{"formula": "TaLi₂SbO₆", "sg": "R3", "xc": "LDA", "Debye temperature from elastic wave velocities [K]": 607.5}
{"formula": "TiSnSr₂O₆", "sg": "I4/m", "xc": "GGA-PBE", "formation energy per atom [eV atom⁻¹]": -2.61}
{"formula": "Zn₆CdMgS₈", "sg": "P4̄2m", "xc": "HSE06@PBE", "calculated min. direct gap [eV]": 3.022}
{"formula": "LaYPt4Ga4", "sg": "P4mm", "case": "+2% biaxial strain in the (001) plane, other dimensions held", "xc": "PET-OMat-S (machine-learned potential)", "strain-induced change in total energy [meV atom⁻¹]": 10.29, "mean biaxial stress (tension positive) [GPa]": 4.059}
{"formula": "MoNiCa₂O₆", "sg": "Fm3̄m", "xc": "GGA-PBEsol", "formation energy per atom [eV atom⁻¹]": -2.21}
{"formula": "NbAs₂O₆", "sg": "Pbca", "xc": "SevenNet-l3i5 (machine-learned potential)", "bulk modulus B [GPa]": 69}
{"formula": "GaB4As5", "sg": "Cm", "xc": "GGA-PBEsol", "electron effective mass [m₀]": 0.29}
{"formula": "Sb₂OSe₂", "sg": "P4/nmm", "case": "-1% uniaxial strain along [100]", "xc": "PBE+D4", "volume [Å^3/atom]": 22.1}
{"formula": "Y₃C₂Br", "sg": "P3̄m1", "case": "+1.5% biaxial strain in the (0001) plane", "xc": "LDA", "unit-cell parameter a [Å]": 3.671, "c [Å]": 9.700, "ρ [g/cm³]": 5.437, "average nearest-neighbor distance [Å]": 2.537, "shortest Br–neighbor distance in the first coordination shell [Å]": 3.058, "maximum distance from Br to its first-shell neighbors [Å]": 3.058}
{"formula": "In2CS", "sg": "P3m1", "xc": "GGA-PBEsol", "remark": "without LO-TO splitting", "ω_max(Γ) [cm⁻¹]": 530}
{"formula": "SnMgO₃", "sg": "R32", "xc": "GGA-PBE", "remark": "doubtful: it includes the strain energy of another functional's geometry", "formation energy per atom [eV atom⁻¹]": -2.04}
{"formula": "NbTaO₅", "sg": "Pm", "case": "-1.2% biaxial strain in the (001) plane", "xc": "GGA-PBEsol", "strain-induced change in total energy [meV atom⁻¹]": 4.987, "mean biaxial stress (tension positive) [GPa]": -4.684}
{"formula": "Ca₅As₃H", "sg": "P6₃/mcm", "case": "+1% biaxial strain in the (0001) plane", "xc": "GGA-PBE", "harmonic average of the effective mass of holes over crystal directions [m₀]": 0.201, "strain-induced change in total energy [meV atom⁻¹]": 1.808, "mean biaxial stress (tension positive) [GPa]": 1.286}
{"formula": "CrHfN₂", "sg": "P6̄m2", "case": "on the lattice of HfTiN2", "xc": "HSE", "magnetic moment per atom [μB/atom]": 0.54}
{"formula": "WP", "sg": "P6₃/mmc", "xc": "r²SCAN", "ρ [g/cm³]": 12.34, "average nearest-neighbor distance [Å]": 2.458, "unit-cell parameter a [Å]": 3.223, "c [Å]": 6.426, "shortest W–X distance (X any atom) [Å]": 2.458, "expt.": "WP (MnP-type, Pnma): density 12.3 g/cm³"}
{"formula": "Sc₂O₃", "sg": "R3̄c", "case": "at 6 GPa", "xc": "GGA-PBEsol", "volume [Å^3/atom]": 11.2, "expt.": "Sc2O3 (Ia-3) at ambient pressure: volume 11.80 Å³/atom (diffraction)"}
{"formula": "ReBaO₃", "sg": "P6₃/mmc", "xc": "GGA-PBEsol", "ρ [g/cm³]": 8.285, "average nearest-neighbor distance [Å]": 2.184, "unit-cell parameter a [Å]": 5.694, "c [Å]": 5.305, "mean Re-site bond distance (CN = 6) [Å]": 2.017}
{"formula": "CdGeSe2", "sg": "P4mm", "case": "on the lattice of CdSnSe2", "xc": "r²SCAN+rVV10", "D(E) averaged from about 0.2 eV below to about 0.2 eV above E_F [states/eV per atom]": 0.172, "average electron speed at the Fermi level [10⁵ m/s]": 4.258}
{"formula": "ordered Si₀.₅Ge₀.₅", "sg": "Ama2", "case": "+1.5% shear strain between [001] and [010]", "xc": "PBE0", "calculated min. direct gap [eV]": 1.686}
{"formula": "Mn₄BaO₈", "sg": "I4/m", "xc": "r²SCAN", "magnetic moment per atom [μB/atom]": 1.08}
{"formula": "ordered In₀.₃₇₅Al₀.₆₂₅N", "sg": "P3m1", "case": "+4.5% uniaxial strain along [0001]", "xc": "GGA-PBEsol", "mean transverse normal strain [%]": -0.984}
{"formula": "ordered In₁.₅Ga₀.₅O₃", "sg": "R3", "case": "+2.4% biaxial strain in the (11-20) plane", "xc": "r²SCAN+rVV10", "electron effective mass [m₀]": 0.19}
{"formula": "AlWHf", "sg": "P6̄m2", "xc": "GGA-PBEsol", "remark": "without LO-TO splitting", "ω_max(Γ) [cm⁻¹]": 237}
{"formula": "La3YO6", "sg": "Cm", "xc": "rSCAN", "calculated band gap [eV]": 4.31}
{"formula": "rock-salt HgTe", "sg": "Fm3̄m", "case": "started as R-3m", "xc": "GGA-PBEsol", "ρ [g/cm³]": 10.05, "average nearest-neighbor distance [Å]": 3.005, "unit-cell parameter a [Å]": 6.009, "shortest Hg–X distance (X any atom) [Å]": 3.005, "expt.": "HgTe (zincblende, F-43m): density 8.2 g/cm³"}
{"formula": "Ge9Si", "sg": "R3m", "case": "-3.6% biaxial strain in the (0001) plane", "xc": "GGA-PBEsol", "unit-cell parameter a [Å]": 3.851, "c [Å]": 49.58, "ρ [g/cm³]": 5.333, "average nearest-neighbor distance [Å]": 2.388, "shortest Si–neighbor distance in the first coordination shell [Å]": 2.370, "maximum distance from Si to its first-shell neighbors [Å]": 2.391}
{"formula": "MoTi₂ZrN₄", "sg": "R3m", "xc": "GGA-PBE", "formation energy per atom [eV atom⁻¹]": -1.31}
{"formula": "Ti3Nb3C4", "sg": "P3m1", "xc": "PET-OMAD-S (machine-learned potential)", "volume [Å^3/atom]": 12.6}
{"formula": "galena (PbS)", "case": "-0.75% biaxial strain in the (001) plane", "xc": "GW (G0W0 from PBE)", "calculated min. direct gap [eV]": 0.764, "expt.": "unstrained PbS (rocksalt, Fm-3m): smallest direct gap 0.41 eV (300 K)"}
{"formula": "ordered Ge₀.₂₅Si₀.₇₅O₂", "sg": "Immm", "case": "+6.75% shear strain between [010] and [100]", "xc": "GGA-PBEsol", "strain-induced change in total energy [meV atom⁻¹]": 26.47, "stress in shear [GPa]": 15.25}
{"formula": "Sn₂VS₃Se₃", "sg": "P3m1", "xc": "PBE+D3(BJ)", "volume [Å^3/atom]": 22.0}
{"formula": "NbMo2ReS8", "sg": "Imm2", "case": "+1.5% biaxial strain in the (010) plane, other dimensions held", "xc": "PBE+D3(BJ)", "average nearest-neighbor distance [Å]": 2.409, "shortest S–neighbor distance in the first coordination shell [Å]": 2.395, "maximum distance from S to its first-shell neighbors [Å]": 2.457}